Simulation summary

With CHGNet 0.3.0 (machine-learned potential), we obtain for TiWO4 (Cmmm) (remark: doubtful: it relaxed to a cell whose proportions differ from the given one's by over 8%) a lowest optical phonon at the zone centre (negative if imaginary) of -238.3 cm⁻¹.
Calculations on Co2CsF5 (Imma) with PBE+U yield a largest spin moment on one atom of 2.790 μB.
Calculations on Ag2VNbO6 (Fm-3m) (on the lattice of Na2VNbO6) with MACE-MPA-0 (machine-learned potential) (remark: without LO-TO splitting) yield a highest zone-center phonon frequency of 885 cm-1.
With PBEsol, we obtain for V2Nb2Ta2C5N (Pm) (+1% biaxial strain in the (001) plane) a lattice constant a of 5.086 Å, a lattice constant b of 5.888 Å, a lattice constant c of 5.011 Å, a density of 9.141 g/cm³, a mean distance to the nearest neighbour of 2.083 Å and a shortest distance from Nb to its first shell of neighbours of 2.148 Å.
Calculations on ScGaO3 (R3c) (on the lattice of GaAlO3) with PBEsol yield a lowest optical phonon at the zone centre (negative if imaginary) of 209.3 cm⁻¹, a mean electronic relative permittivity of 4.463, a long-wavelength refractive index (mean over directions) of 2.113 and a birefringence (extraordinary less ordinary index) of -0.056.
With PET-OMat-S (machine-learned potential), we obtain for MnCdSSe (Cm) (+3.6% shear strain between [010] and [001]) (remark: doubtful) an energy relative to the unstrained cell of 1.300 meV/atom and a shear stress of 0.440 GPa.
With PET-MAD-S 1.6 (machine-learned potential), we obtain for TiGe (Fm-3m) (on the lattice of ZrGe) a shear modulus (Hill average) of 17.24 GPa, a Young's modulus (Hill average) of 45.90 GPa, an elastic constant C11 of 131.8 GPa, an elastic constant C12 of 2.17 GPa, an elastic constant C44 of 3.88 GPa and a Poisson's ratio (Hill average) of 0.331.
With PBE, we obtain for Ta2SrBaO6 (Amm2) (at 8 GPa) a lattice constant a of 7.704 Å, a lattice constant b of 3.136 Å, a lattice constant c of 10.76 Å, a density of 8.723 g/cm³, a mean distance to the nearest neighbour of 2.155 Å and a shortest distance from O to its first shell of neighbours of 1.999 Å.
Calculations on Ge2N2O (Cmc21) (+1.5% biaxial strain in the (001) plane) with PBE+D3 yield a mean electron effective mass of 0.30 m_e.
Calculations on In5Y3N8 (Cmm2) with LDA yield a mean electron effective mass of 0.18 m_e.
With PBE, we obtain for a nanosheet of Sn2SeS3 a calculated band gap of 1.23 eV.
With PBE, we obtain for PbSi3Ge4 (Amm2) (+2.25% shear strain between [001] and [010]) an energy relative to the unstrained cell of 1.515 meV/atom and a shear stress of 0.896 GPa.
With PBEsol, we obtain for FeAgK2F6 (Fm-3m) (on the lattice of K2AgTlF6) a largest spin moment on one atom of 4.092 μB.
With WC, we obtain for Co3Pd (R-3m) a net magnetic moment of 1.36 μB/atom.
With HSE06@PBE, we obtain for SnZrSr2O6 (Fm-3m) a calculated smallest direct gap of 5.958 eV.
With PBEsol, we obtain for Ru2NbMo (P4/mmm) an elastic constant C13 of 255.9 GPa, an elastic constant C33 of 343.1 GPa and an elastic constant C44 of 118.5 GPa.
With PBE+D4, we obtain for Zn2Mg3O5 (C2/m) (+0.8% biaxial strain in the (001) plane) an energy relative to the unstrained cell of 1.274 meV/atom and a mean in-plane stress, positive in tension of 2.232 GPa.
With PBEsol, we obtain for AuNaCs2Cl6 (I4/mmm) (+2.4% biaxial strain in the (110) plane) a mean electron effective mass of 1.99 m_e.
Calculations on stage-1 LiC6 with PBEsol yield a volume of 8.4 Å³/atom.
With SevenNet-0 (machine-learned potential), we obtain for VTi3O8 (C222) a lowest optical phonon at the zone centre (negative if imaginary) of -142.5 cm⁻¹.
Calculations on SnZnO2 (P4mm) with PBE+D3(BJ) (remark: doubtful) yield a hole mass (harmonic mean over directions) of 1.005 m_e.
With revPBE, we obtain for ZrTaCN (P4/mmm) a calculated band gap of 0.00 eV.
With PBE, we obtain for Ti2ZrHfO8 (I-4) (remark: without LO-TO splitting) a highest zone-center phonon frequency of 751 cm-1.
Calculations on Al3GaN4 (P-43m) with PBEsol+D3(BJ) yield a bulk modulus of 208 GPa.
Calculations on In2S3 (Cc) with PBEsol yield a mean electron effective mass of 0.19 m_e.
With PBE, we obtain for AlGaIn2S6 (P-6m2) a hole mass (harmonic mean over directions) of 0.822 m_e.
With LDA, we obtain for Zr2CaBaO6 (Fm-3m) a mean electron effective mass of 0.48 m_e.
With B3LYP, we obtain for Ta3Sr2NaO10 (P4/mmm) (on the lattice of NaCa2Ta3O10) a calculated smallest direct gap of 4.149 eV.
Calculations on BAs (P3m1) with rev-vdW-DF2 yield a lowest optical phonon at the zone centre (negative if imaginary) of 30.14 cm⁻¹.
Calculations on gray antimony (Sb) with SevenNet-l3i5 (machine-learned potential) yield a volume of 32.1 Å³/atom. In the lab, it shows a volume of 29.99 Å³/atom (78 K, diffraction).
With GFN1-xTB (tight binding), we obtain for GaInN2 (R3m) (-3.6% biaxial strain in the (0001) plane, other dimensions held) an energy relative to the unstrained cell of 26.07 meV/atom and a mean in-plane stress, positive in tension of -8.492 GPa.
With PBE+D3(BJ), we obtain for WNbS4 (P-6m2) (+1.5% biaxial strain in the (0001) plane) a volume of 18.5 Å³/atom.